DFT results

compound & space group & case & method & volume [Å³/atom] & observed \\
\hline
powellite (MoCaO$_{4}$) & - & +1% biaxial strain in the (001) plane & r²SCAN & 13.1 & unstrained MoCaO4 (I41/a): volume = 12.99 Å³/atom (298 K, diffraction) \\
InLiS$_{2}$ & R$\bar{3}$m & - & PBEsol+D3 & 18.1 & InLiS2 (Pna21): volume = 22.43 Å³/atom (diffraction) \\
ordered AlAs$_{0.25}$P$_{0.75}$ & Amm2 & - & r²SCAN & 21.1 & - \\
ZrMg$_{2}$N$_{2}$ & P$\bar{3}$m1 & - & HISS & 13.6 & - \\